First-principles data

When Na2Te (space group Fm-3m) (+1.6% uniaxial strain along [110], other dimensions held) is calculated with GW (G0W0 from PBE), the calculated electronic band gap is 3.43 eV.
We ran r2SCAN+SOC on ScGaN2 (space group P3m1) and found that its calculated electronic band gap is 2.63 eV.
We ran HSEsol on rhombohedral Al4C3 (space group R-3m) and found that its calculated electronic band gap is 2.15 eV. In experiments on it, the band gap is 2.3 eV (single crystal, optical absorption).
We ran RPBE on rocksalt NbC (at 3 GPa) and found that its calculated electronic band gap is 0.00 eV. Measurements on NbC (Fm-3m) at ambient pressure find a band gap of 0 eV (a metal, no gap).
We ran PBEsol on cubic MgO (space group No. 225) (ε_biax = -0.5% in the (001) plane) and found that its calculated electronic band gap is 4.69 eV. When unstrained MgO (Fm-3m) is measured, the band gap is 8.0 eV (probably optical gap).
We ran PW91 on hexagonal TiS (space group No. 187) and found that its calculated electronic band gap is 0.00 eV.
We ran PBE+SOC on zincblende CdS (ε_[111] = +2.4%, uniaxial) and found that its calculated electronic band gap is 1.04 eV. As measured, unstrained CdS (sphalerite, F-43m) has a band gap of 2.42 eV (298 K).
When hcp Y (space group P63/mmc) (at 3 GPa) is calculated with PBEsol, the calculated electronic band gap is 0.00 eV. In experiments on Y (α, P63/mmc) at ambient pressure, the band gap is 0 eV (a metal, no gap).
When BeZnS2 (space group P3m1) (-2% uniaxial strain along [0001]) is calculated with PBE0@PBE, the calculated electronic band gap is 5.04 eV.
When cubic double perovskite Ba2ZnWO6 (at 4 GPa) is calculated with HSE06@PBE, the calculated electronic band gap is 4.90 eV.
We ran PBE on YRh2Ge2 (space group I4/mmm) and found that its calculated electronic band gap is 0.00 eV.
We ran GW (G0W0 from PBEsol) on sphalerite-type CdTe (at 3 GPa) and found that its calculated electronic band gap is 1.62 eV. Experimentally, CdTe (F-43m) at ambient pressure has a band gap of 1.49 eV (300 K).
We ran SCC-DFTB (tight binding) on hexagonal diamond Si (at 2 GPa) and found that its calculated electronic band gap is 1.47 eV. Experiment gives Si (4-layer polytype, P63/mmc) at ambient pressure a band gap of 1.2 eV (optical transmission).
When orthorhombic ordered Zr0.25Ti0.75O2 (space group No. 21) is calculated with LDA, the calculated electronic band gap is 2.22 eV.
When cubic K3Sb is calculated with RPBE, the calculated electronic band gap is 0.59 eV. Measurements on it find a band gap of 1.4 eV (cubic, p-type photocathode).
When cubic GaAs (ε_biax = +1.5% in the (001) plane) is calculated with mBJ, the calculated electronic band gap is 1.31 eV. In the lab, unstrained GaAs (F-43m) shows a band gap of 1.43 eV (bulk).
We ran PW91 on Ti2CSn MAX phase (ε_[0001] = +2%, uniaxial) and found that its calculated electronic band gap is 0.00 eV.
When LaRuC (space group P4/nmm) is calculated with PBE, the calculated electronic band gap is 0.00 eV.
We ran r2SCAN on Si2GeSn (space group Fmm2) (-1% uniaxial strain along [010]) (remark: doubtful: the gap is so narrow that the bands may be crossed or inverted) and found that its calculated electronic band gap is 0.06 eV.
When CuAu-ordered Ga0.5Al0.5N (space group No. 115) (ε_biax = +1% in the (001) plane) is calculated with r2SCAN+rVV10, the calculated electronic band gap is 3.32 eV.
When L12 Pd3Pt is calculated with PBEsol, the calculated electronic band gap is 0.00 eV.
When GeSiC2 (space group P-6m2) (-2% uniaxial strain along [1-100]) is calculated with r2SCAN+D3(BJ), the calculated electronic band gap is 1.86 eV.
We ran PBEsol on cubic CoAuAl2 (space group No. 225) and found that its calculated electronic band gap is 0.00 eV.
When perovskite KMgH3 is calculated with HSE06, the calculated electronic band gap is 3.61 eV.
When dolomite (CaMgC2O6) (at 9 GPa) is calculated with PBEsol, the calculated electronic band gap is 5.11 eV.
We ran r2SCAN on tetragonal Zr2HfC3 (space group No. 139) and found that its calculated electronic band gap is 0.00 eV.
We ran r2SCAN on tetragonal GeO2 and found that its calculated electronic band gap is 2.28 eV. Measurements on it find a band gap of 4.6 eV (rutile, single crystal, spectroscopic ellipsometry).
We ran PBE on cubic W3Nb (space group No. 221) and found that its calculated electronic band gap is 0.00 eV.
When cubic HgF2 (space group No. 225) is calculated with GW (G0W0 from PBE), the calculated electronic band gap is 2.58 eV.
We ran HSE06@PBE on tetragonal B3N2As (space group No. 119) and found that its calculated electronic band gap is 1.53 eV.
We ran PBEsol on orthorhombic TaAl3 (space group No. 65) (lattice parameters set to TaW3 values) and found that its calculated electronic band gap is 0.00 eV. In the lab, unstrained TaAl3 (I4/mmm) shows a band gap of 0 eV (metallic, no gap).
When zinc-blende AlAs (space group F-43m) (-0.8% biaxial strain in the (111) plane) is calculated with GW (G0W0 from PBE), the calculated electronic band gap is 1.97 eV. In the lab, unstrained AlAs (cubic, F-43m) shows a band gap of 2.16 eV (indirect).